We ran r²SCAN on a two-dimensional structure of In2SeS and found that its calculated bandgap is 2.2 eV.
We ran LDA on GeGaSbTe4 (I-4m2) and found that its calculated bandgap is 0.0 eV.
When ZrTi7N8 (C2/m) is calculated with PW91, the calculated bandgap is 0.0 eV.
We ran PBE0 on In2Ga3AlAs6 (P3m1) (under biaxial strain of +1% in the (0001) plane) and found that its calculated bandgap is 1.4 eV.
When Ta2O5 (Pmm2) is calculated with HSE06, the calculated bandgap is 3.5 eV. Measurements on Ta2O5 (phase not stated) find a band gap of 4.2 eV (300 K).
We ran r²SCAN on a two-dimensional structure of V2O5 (uniaxial Δa/a_0 = +1.5%, with a the shortest lattice vector) and found that its calculated bandgap is 2.5 eV.
When ZrTiO4 (P2_1/c) is calculated with r²SCAN, the calculated bandgap is 2.5 eV. Experimentally, ZrTiO4 (alloy, Pbcn) has a band gap of 3.65 eV (diffuse reflectance at room temperature).
We ran HSE06@PBE on RbTlPtI6 (F-43m) and found that its calculated bandgap is 0.8 eV.
We ran GFN1-xTB (tight binding) on Ge5Si3 (P3m1) (-0.5% uniaxial strain along [11-20]) and found that its calculated bandgap is 0.2 eV.
We ran LDA on Ga4Se3S (P3m1) (shear strain of +2.4% between the [11-20] and [0001] directions) and found that its calculated bandgap is 0.8 eV.
When HfZr2N3 (P2/m) (under biaxial strain of +0.75% in the (001) plane) is calculated with PBE, the calculated bandgap is 0.0 eV.
When ZrOS (P-4m2) is calculated with r²SCAN, the calculated bandgap is 1.6 eV.
We ran HSE06@PBE on MgZnO2 (Pmc21) and found that its calculated bandgap is 3.7 eV. When Mg0.5Zn0.5O (alloy) is measured, the band gap is 4.5 eV (film, metastable solid solution).
When SrCoAsO2 (P4/mmm) is calculated with PBEsol, the calculated bandgap is 0.0 eV.
We ran PBE0@PBE on LiAgF2 (R-3m) (-3% strain applied along the [1-100] axis) and found that its calculated bandgap is 3.9 eV.
We ran HSE06@PBE on Mg3CdTe4 (P-43m) and found that its calculated bandgap is 2.5 eV. Measurements on Mg3CdTe4 (alloy, F-43m) find a band gap of 2.8 eV (film).